DFT results

We ran DFT (PBE) on SeZn (-3% (001) biaxial strain) and found that its V/N is 24 Å³/atom. In experiments on unstrained SeZn (F-43m), the volume is 22.55 Å³/atom (diffraction).
When SrZn2Sb2 (space group P-3m1) (+3% uniaxial strain along [11-20], other dimensions held) is calculated with DFT (r2SCAN) (remark: doubtful), the mean density of states in a window of roughly ±0.2 eV centred on E_F is 0.025 states/eV per atom.
We ran Stillinger-Weber (force field) on Cd6Se5Te (space group Cm) (+0.75% (010) biaxial strain) and found that its V/N is 29 Å³/atom.
We ran PET-OMat-S (machine-learned potential) on Al2CuNi (space group P4/mmm) (under uniaxial strain of +1% in the [001] direction) (remark: without LO-TO splitting) and found that its maximum zone-center phonon frequency (no LO-TO splitting) is 340 cm^-1.
When O7ScSi2Y (space group C2) (+1.6% (100) biaxial strain) is calculated with DFT (PBEsol), the cell parameter a is 6.622 Å, the cell parameter along the b axis is 8.809 Å, the unit-cell parameter c is 4.779 Å, the mass per unit volume is 3.684 g/cm3, the mean distance to the closest neighbouring atom is 1.743 Å and the smallest first-neighbour distance of silicon is 1.647 Å.
When LuNbO4 (space group P-4m2) is calculated with DFT (PBE) (remark: without LO-TO splitting), the maximum zone-center phonon frequency (no LO-TO splitting) is 623 cm^-1.
We ran MACE-MPA-0 (machine-learned potential) on WCo2Cu (space group P3m1) and found that its bulk modulus B is 183 GPa.
We ran DFT (r2SCAN) on BaCaHf2O6 (space group P4/mmm) and found that its V/N is 14 Å³/atom.
We ran PBE+D3(BJ) on LiCl (space group Fm-3m) (on the lattice of LiBr) (remark: without LO-TO splitting) and found that its maximum zone-center phonon frequency (no LO-TO splitting) is 45 cm^-1. Experimentally, LiCl (Fm-3m) has a highest zone-centre phonon of 201 cm⁻¹ (film, far-infrared transmission).
We ran PET-OMat-S (machine-learned potential) on AgCoTe4 (space group P21/c) (remark: without LO-TO splitting) and found that its maximum zone-center phonon frequency (no LO-TO splitting) is 208 cm^-1.
When Co4GeSi3 (space group R3) (+1% biaxial strain parallel to (0001), zero out-of-plane strain) is calculated with MACE-MPA-0 (machine-learned potential), the E_strain is 3.650 meV per atom and the direction-averaged in-plane stress σ_ip (positive for tension) is 5.079 GPa.
When AlAs2B (space group Pmma) is calculated with rev-vdW-DF2, the formation enthalpy is 0.4 eV atom⁻¹.